PET-OMAD-S (machine-learned potential) gives hexagonal La2O3 ((0001)-plane biaxial strain: -1.6%) (remark: doubtful: it relaxed to a cell whose proportions differ from the given one's by over 8%) a volume per atom of 16 A^3/atom. In the lab, unstrained La2O3 (Ia-3) shows a volume of 18.62 Å³/atom (diffraction).
WC gives TiC (space group No. 194) a volume per atom of 12 A^3/atom. In experiments on TiC (Fm-3m), the volume is 10.13 Å³/atom (diffraction).
DFT (PBE) gives ordered Cd0.5Mg0.375Zn0.125Te (space group No. 119) (pressure: 0.5 GPa) an electron effective mass of 0.10 m_0.
DFT (PBEsol) gives Ge2Pb9C (space group No. 156) a DOS within ~0.4 eV of EF of 0.367 states/eV per atom.
DFT (PBEsol) gives Bi2FeNiO6 (space group No. 146) (under uniaxial strain of +0.75% in the [0001] direction) a magnetic moment per atom of 0.4 μB/atom.
GFN1-xTB (tight binding) gives tistarite (Ti2O3) a volume per atom of 9 A^3/atom. Measurements on it find a volume of 10.44 Å³/atom (diffraction).
r2SCAN meta-GGA predicts that L12 FePd3 has a magnetic moment per atom of 1.1 μB/atom. As measured, FePd3 (Pm-3m) has a saturation moment per atom of 1.1 μB (magnetic induction).
r2SCAN meta-GGA gives VTaSe4 (space group No. 187) (-3% (0001) biaxial strain, out-of-plane dimension fixed) a magnetic moment per atom of 0.2 μB/atom.
r2SCAN+rVV10 predicts that NbTiSe3Te (space group P3m1) (-0.75% biaxial strain in the (0001) plane) has a volume per atom of 23 A^3/atom.
r2SCAN meta-GGA predicts that CaPbSn2O6 (space group No. 99) has a calculated Eg of 2.1 eV.
HSE06 hybrid DFT predicts that Sb2Te3 (space group No. 166) (under uniaxial strain of +0.75% in the [11-20] direction) (remark: doubtful: the step to a band edge, which was taken from another method's bands, may not hold here) has a calculated Eg of 0.0 eV. Measurements on unstrained Sb2Te3 (tetradymite, R-3m) find a band gap of 0.3 eV (298 K).
WC gives MoP (space group No. 194) (input structure in space group P63/mmc) a DOS within ~0.2 eV of EF of 0.436 states/eV per atom and a total energy with respect to the WC structure type of 20.67 meV per atom.
DFT (PBE) predicts that a 2D form of BiSb3S3Te3 (remark: doubtful) has a hole conductivity effective mass (directional harmonic mean) of 0.597 m_0.
PET-OMAD-S (machine-learned potential) gives Ag2Ge2O3 (space group R-3m) (at 1.5 GPa) (remark: without LO-TO splitting) an ω_max(Γ) of 675 cm-1.
PET-OMat-S (machine-learned potential) gives a 2D form of FeBr2 (in the CuBr2 lattice) (remark: without LO-TO splitting) an ω_max(Γ) of 236 cm-1.
RPBE predicts that ordered W0.5Mo0.5O2 (space group No. 65) (+1.5% axial strain along [010] at fixed cross-section) has a DOS at the Fermi level of 0.304 states/eV per atom.
r2SCAN meta-GGA predicts that Rb2WCl6 (space group No. 225) has a DOS within ~0.2 eV of EF of 1.253 states/eV per atom.
DFT (PBE) gives B2 LaMg (space group Pm-3m) (+1% biaxial strain in the (110) plane) a DOS within ~0.2 eV of EF of 1.075 states/eV per atom, an average vF of 3.333 10⁵ m/s, a strain energy Es of 1.457 meV per atom and a half-trace of the in-plane stress tensor (compression negative) of 0.762 GPa.
DFT (PBEsol) predicts that GeSi2O6 (space group No. 21) ((010)-plane biaxial strain: +1.6%) has an electron effective mass of 0.54 m_0.
DFT (PBE) gives Sr3HfTi2O9 (space group No. 123) an a-axis lattice constant of 4.028 Å, a unit cell dimension c of 11.98 Å, a mass density of 5.819 g/cm3, a mean nearest-neighbour distance of 2.141 Å, a minimum first-shell distance around O of 1.931 Å and a distance from O to its farthest first-shell neighbor of 2.108 Å.
DFT (PBEsol) predicts that Y2ScAlO6 (space group No. 148) has a B0 of 155 GPa.
HSE06+D3(BJ) predicts that zinc-blende InP (space group No. 216) has a calculated Eg (direct) of 1.212 eV. In the lab, it shows a band gap of 1.34 eV (298 K).
DFT (PBEsol) gives SnGe (space group R-3m) (-1.5% biaxial strain in the (11-20) plane) a volume per atom of 28 A^3/atom.
DFT (PBE) predicts that a sheet of Ge2MoCrTe6 (+2% biaxial strain in its plane) has a VBM depth below vacuum of 5.1 eV.
DFT (PBEsol) gives Fe3Co2Ni7 (space group No. 38) (+2% axial strain along [001] at fixed cross-section) (remark: doubtful) a strain energy Es of 4.718 meV per atom.
DFT-LDA gives MnPS3 (space group No. 12) (+1.6% (001) biaxial strain, out-of-plane dimension fixed) a largest single-site spin moment (m_max) of 4.201 Bohr magnetons. In experiments on unstrained MnPS3 (C2/m), the ordered moment is 4.43 μB (for Mn, by neutron diffraction).
PBE+D3(BJ) predicts that CuAu-I ordered InGaAs2 (space group P-4m2) (+3% uniaxial strain along [110]) has a volume per atom of 26 A^3/atom.
r2SCAN meta-GGA gives 1T-TiSe2 (pressure: 2 GPa) a DOS within ~0.2 eV of EF of 0.207 states/eV per atom, an average vF of 3.485 10⁵ m/s and an enthalpy with the P42/nmc phase taken as zero of -392.1 meV per atom.
DFT (PBEsol) predicts that K3TaNb2O9 (space group No. 8) (+3% (001) biaxial strain, out-of-plane dimension fixed) has a strain energy Es of 16.99 meV per atom and a half-trace of the in-plane stress tensor (compression negative) of 6.426 GPa.
DFT (PBEsol) predicts that Ga6AlP2As5 (space group No. 8) (under uniaxial strain of +1% in the [100] direction) has a calculated Eg (direct) of 0.834 eV.
DFT-LDA predicts that a 2D form of MoReSe4 (in the MoReS4 lattice) has an E_vac − EF of 4.5 eV.
PET-OMat-S (machine-learned potential) predicts that ordered GaTe0.5S0.5 (space group No. 166) has a lowest ω_opt(Γ) (< 0 if imaginary) of 42.06 cm-1.